According to HSEsol, CdZrN₂ [I4₁/amd] (uniaxial strain ∥ [001]: +1.5%) has a calculated bandgap energy of 1.38 eV.
At the r2SCAN+D3(BJ) level, ZrP2O6H2 [P-3m1] shows a calculated bandgap energy of 4.88 eV.
According to LDA, CABB double perovskite (3 GPa) has a calculated bandgap energy of 0.78 eV. In experiments on Cs2AgBiBr6 (Fm-3m) at ambient pressure, the band gap is 2.02 eV.
At the revPBE0 level, C2H6Cl5TaTe [Cmc21] shows a calculated bandgap energy of 3.57 eV.